Computed values

formula; space group; case; method; remark; result; lab value
GaAlP2; P3m1; -; DFT (PBEsol); -; ε(0) 12; -
YPb2TaO6; Amm2, no. 38; [010] axis strained uniaxially by +1.5%; PET-OMAD-S (machine-learned potential); -; lowest q = 0 optical phonon frequency ν_opt (minus sign if imaginary) 42.01 1/cm; -
NaMgSb; P4/nmm, no. 129; lattice fixed to that of NaMgBi; r2SCAN meta-GGA; -; bulk elastic modulus 23 GPa; -
GeP; -; sheet, +2.4% in-plane biaxial strain; GLLB-SC; doubtful; hole conductivity effective mass (directional harmonic mean) 0.789 m_e; -
CaMgGe; F-43m, no. 216; -; PBE+D3; -; "c44 22.51 GPa; Poisson's ratio from the Hill-averaged bulk and shear moduli 0.214; polycrystalline longitudinal elastic wave velocity v_l 5.096 km/s; transverse acoustic velocity v_T in polycrystalline form 3.073 km/s; θ_D from the mean sound velocity 343.6 K"; -
zinc-blende CdTe; -; -; bond-order (force field); -; average volume per atom 34 Å³ per atom; volume 34.01 Å³/atom (diffraction)
MgCdSn2O6; R3; -2% biaxial strain in the (0001) plane; DFT (PBE); -; electron band mass 0.23 m_e; -
Zr3C; R-3c, no. 167; lattice fixed to that of Zr3O; DFT (PBE); -; electronic density of states at the Fermi level N(E_F) 0.871 states/eV per atom; -
Al3P2As; Imm2, no. 44; -; MACE-MPA-0 (machine-learned potential); without LO-TO splitting; highest Γ-point phonon frequency 412 1/cm; -
h-GaTe; -; -; PBEsol+D3(BJ); doubtful: it includes the strain energy of another functional's geometry; total-energy difference E − E_P63mc -0.98 meV per atom; -
BaNi2P2; I4/mmm, no. 139; +2% biaxial strain parallel to (001), zero out-of-plane strain; DFT (PBE); -; "density of states N(E) averaged over approximately E_F ± 0.2 eV 0.733 states/eV per atom; strain-induced change in total energy 7.443 meV per atom; mean biaxial stress (tension positive) 3.151 GPa"; -
TaMoRu3Co3; Pm, no. 6; -; DFT-LDA; -; density of states N(E) averaged over approximately E_F ± 0.2 eV 0.946 states/eV per atom; -
Al2PAs; P3m1, no. 156; -; DFT (PBEsol); -; ε(0) 11; -
BaSr2Sn3O9; P4/mmm, no. 123; -; AM05; -; ΔE_f -2.3 eV per atom; -
Mg2GeO4; P-3m1; +1.6% uniaxial strain along [11-20]; r2SCAN meta-GGA; -; avg. transverse strain ε_T -0.388 %; -
Sr2ZrRuO6; C2/m, no. 12; -; DFT (PBEsol); -; "density of states N(E) averaged over approximately E_F ± 0.2 eV 0.274 states/eV per atom; spin polarisation near the Fermi level -97.67 %; highest spin magnetic moment among all atomic sites 1.084 Bohr magnetons"; -
rhombohedral Bi; R-3m; -; MACE-MPA-0 (machine-learned potential); -; average volume per atom 37 Å³ per atom; volume 35.07 Å³/atom (78 K, diffraction)
RuCu2Al6; I4/mmm; at 3 GPa; DFT-LDA; -; "lattice constant a 3.996 Å; cell parameter along the c axis 17.27 Å; ρ 4.697 g/cm3; average nearest-neighbor distance ⟨d_NN⟩ 2.454 Å"; -
FePtB2; Amm2, no. 38; -; DFT-LDA; -; "density of states N(E) averaged over approximately E_F ± 0.2 eV 0.526 states/eV per atom; average Fermi velocity 2.440 10⁵ m/s; highest spin magnetic moment among all atomic sites 0.000 Bohr magnetons; spin polarisation near the Fermi level -24.06 %"; -
BiInO3; C2/m, no. 12; -; PBE0@PBE; -; calculated minimum vertical band gap 3.671 eV; -
W3HfS8; P-6m2, no. 187; -; r2SCAN+rVV10; -; density of states N(E) averaged over approximately E_F ± 0.4 eV 0.093 states/eV per atom; -
In3PAs2; Cmc21, no. 36; -; GFN1-xTB (tight binding); -; bulk elastic modulus 58 GPa; -
Ba2CuS3; P-6, no. 174; -; SCAN; doubtful: it includes the strain energy of another functional's geometry; ΔE_f -1.3 eV per atom; -
MgZn3O4; Pmm2, no. 25; uniaxial ε_[100] = +1.6%, ε_⊥ = 0; PBE+U; -; calculated minimum vertical band gap 2.071 eV; MgZn3O4 (alloy, P63mc): band gap 3.83 eV (film, optical absorption)